Calculated properties

Crystal	Symmetry	Case	measured	Functional	Remark	Result
Ti$_{8}$Si$_{2}$C$_{3}$N$_{3}$	P$\bar{3}$m1, #164	-	-	DFT (PBEsol)	-	DOS within ~0.4 eV of E$_{F}$ 0.310 states/eV per atom; polycrystalline shear modulus in the Voigt-Reuss-Hill approximation 159.4 GPa; isotropic Young's modulus in the Voigt–Reuss–Hill (VRH) scheme 385.9 GPa; elastic constant C$_{11}$ 418.4 GPa; elastic constant C$_{12}$ 120.6 GPa; elastic constant C$_{13}$ 127.2 GPa
Sc$_{3}$AuO$_{6}$	P$\bar{1}$, #2	neutral gold-on-scandium antisite (6-fold site), 30-atom host supercell, chemical potentials taken from the elemental phases	-	optB86b-vdW	doubtful: it includes the strain energy of another functional's geometry	E$_{form}$ 9.83 eV
YZr2Zn	P4mm	-	-	r2SCAN+SOC	-	DOS within ~0.2 eV of E$_{F}$ 1.063 states/eV per atom; mean magnitude of the group velocity on the Fermi surface 2.157 10⁵ m/s
D03 Mn$_{3}$Si	-	-	a = 5.72 Å (cubic AlFe3-type, powder, 300 K, X-ray diffraction), density 6.6 g/cm³ (cubic, theoretical density)	DFT (r2SCAN)	doubtful: the cells may be in different spin or electronic states, so their differences needn't come from the stated change	a 5.570 angstrom; density 7.414 g/cm^3; mean nearest-neighbour distance 2.412 angstrom; average distance between Si and its 8 nearest neighbours 2.412 angstrom
B3 LiCl	-	(110)-oriented surface, d$_{slab}$ = 11.5 Å	-	hybrid DFT (HSE06)	-	electron affinity (EA) 1.35 eV
Ba$_{2}$Rh$_{3}$PdSb$_{4}$	C222, #21	arsenic at the antimony position (site 2 of 3), on 1 of 12 sublattice sites	-	DFT (PBEsol)	-	energy of substitution 0.04 eV
TlTaF6	R-3m	-	-	MS1	doubtful	m$_{e}$* 2.43 m_0
Zr$_{5}$Si$_{3}$	Fmmm, #69	gallium at the silicon position (9-fold site), on 1 of 12 sublattice sites	-	r2SCAN+D3(BJ)-ATM+SOC	-	DOS within ~0.4 eV of E$_{F}$ 0.893 states/eV per atom
K$_{2}$TlGaF$_{6}$	R$\bar{3}$, #148	sulfur at the fluorine position, on 1 of 18 sublattice sites	-	r2SCAN+D3(BJ)	-	calculated widest DOS gap near the Fermi level E$_{F}$ 3.302 eV; calculated E$_{gap}$ (HOMO-LUMO) 0.731 eV
Al$_{7}$P$_{5}$As$_{2}$	Cm, #8	-	-	DFT (r2SCAN)	-	a 17.05 angstrom; b 3.915 angstrom; c-axis lattice parameter 9.583 angstrom
Ru$_{2}$Rh$_{2}$NiAl$_{5}$	P4mm, #99	(110)-oriented surface, d$_{slab}$ = 8.4 Å	-	hybrid DFT (HSE06)	doubtful: it includes the strain energy of another functional's geometry	E$_{surf}$ 2.28 J/m^2
ordered GaSe$_{0.375}$S$_{0.625}$	P3m1, #156	neutral selenium-on-sulfur antisite (site 3 of 5), 48-atom simulation cell	-	r2SCAN+D3(BJ)	-	calculated widest DOS gap near the Fermi level E$_{F}$ 1.676 eV; calculated E$_{gap}$ (HOMO-LUMO) 1.676 eV